DFT results

RS-DDH run on CdI2-type SiS2 finished: calculated widest gap in the density of states around E_F = 2.394 eV, calculated energy separation between the highest filled and lowest empty states = 2.394 eV
HSE06 hybrid DFT run on Cd2GeAs4 (Pnma), point defect Mn_Cd, 1 out of 8 finished: calculated widest gap in the density of states around E_F = 0.626 eV, calculated energy separation between the highest filled and lowest empty states = 0.626 eV, total magnetic moment per cell = 5 μ_B, largest atomic spin magnetic moment = 4.438 μ_B
DD-r2SCANH run on Zn2Ta4SO11 (Pm) finished: calculated widest gap in the density of states around E_F = 3.989 eV, calculated energy separation between the highest filled and lowest empty states = 3.989 eV
DD-RSH-CAM run on BaLaCuS2Se (Cmcm), neutral point defect S_i, simulation box of 36 atoms finished: calculated widest gap in the density of states around E_F = 2.832 eV, calculated energy separation between the highest filled and lowest empty states = 2.832 eV
PBE0 run on scheelite ZrGeO4, vanadium substituting for Zr, 1 out of 8 finished: calculated widest gap in the density of states around E_F = 3.969 eV, calculated energy separation between the highest filled and lowest empty states = 3.969 eV, total magnetic moment per cell = 1 μ_B, largest atomic spin magnetic moment = 0.964 μ_B
HSE12 run on orthorhombic AgCNS (Pnnm), point defect W_Ag, 12.5% W doping (remark: doubtful: a hybrid seldom loses a moment, so this one has probably kept a false state from its start) finished: calculated widest gap in the density of states around E_F = 1.921 eV, calculated energy separation between the highest filled and lowest empty states = 0.000 eV, total magnetic moment per cell = 0.000 μ_B, largest atomic spin magnetic moment = 0.000 μ_B; vs observed: AgCNS (C2/c): band gap 3.4 eV (powder, nanostructure, diffuse reflectance)
DD-RSH-CAM run on Zn4HfSnO8 (P2/m), neutral O vacancy (next to 1 Sn and 2 Zn), 28-atom cell finished: calculated widest gap in the density of states around E_F = 3.699 eV, calculated energy separation between the highest filled and lowest empty states = 3.699 eV
HSE06 hybrid DFT run on ordered AlAs0.8Sb0.2 (Cm) finished: calculated widest gap in the density of states around E_F = 1.681 eV, calculated energy separation between the highest filled and lowest empty states = 1.681 eV
HSE06 hybrid DFT run on spinel ZnGa2O4 finished: calculated widest gap in the density of states around E_F = 4.387 eV, calculated energy separation between the highest filled and lowest empty states = 4.387 eV
MS0 run on MgCd2S2Se (Cm), neutral point defect Mg_i, simulation box of 36 atoms finished: calculated widest gap in the density of states around E_F = 1.105 eV, calculated energy separation between the highest filled and lowest empty states = 0.484 eV
DD-RSH-CAM run on RaCdSbF (P4/nmm) finished: calculated widest gap in the density of states around E_F = 1.020 eV, calculated energy separation between the highest filled and lowest empty states = 1.020 eV
HSE06 hybrid DFT run on In6GaAlN8 (Pm) finished: calculated widest gap in the density of states around E_F = 1.160 eV, calculated energy separation between the highest filled and lowest empty states = 1.160 eV